Nb7TcB8O32 (space group No. 121) was studied in r2SCANh, where its computed energy gap equals 2.22 eV.
CsLaTa$_2$O$_7$ (space group Pmc2$_1$, no. 26) was studied in HSE06, where its computed energy gap equals 4.18 eV.
Within HSE06, LaP2O2N3 (space group P21/c) is found to have a computed energy gap of 4.92 eV.
Within HSE06 with spin-orbit coupling, LiAgCdGeS$_4$ (space group I-4, no. 82) is found to have a computed energy gap of 2.72 eV.
Hf3Os2InBi (space group I4/mmm) was studied in r²SCAN, where its computed energy gap equals 0.00 eV.
Within r2SCAN+rVV10, BaAc7Sb5Te2Se (space group P4/mmm) is found to have a computed energy gap of 0.00 eV.
Within r2SCAN0, Al$_{16}$Hf$_7$GeO$_{40}$ (space group Pmm2, no. 25) is found to have a computed energy gap of 7.76 eV.
Al$_{32}$AsP$_{31}$ (space group P-43m, no. 215) was studied in HSE06, where its computed energy gap equals 2.24 eV.
Within r²SCAN, Zr$_7$VFeNi$_7$As$_8$ (space group Pm, no. 6) is found to have a computed energy gap of 0.00 eV.
Hg$_3$Te$_2$Br$_2$ (space group I2$_1$3, no. 199) was studied in DD-RSH-CAM with spin-orbit coupling, where its computed energy gap equals 2.94 eV. As measured, it has a band gap of 2.7 eV (cubic).
magnesium difluoride (MgF$_2$) (space group P2/m, no. 10) was studied in HSE06, where its computed energy gap equals 9.23 eV. Measurements on MgF2 (P42/mnm) find a band gap of 12.4 eV (reflectance).
Within HSE06, lanthanum lutetium oxide (LaLuO$_3$) (space group R-3, no. 148) is found to have a computed energy gap of 4.81 eV. Measurements on LaLuO3 (perovskite, Pnma) find an optical gap of 5.6 eV.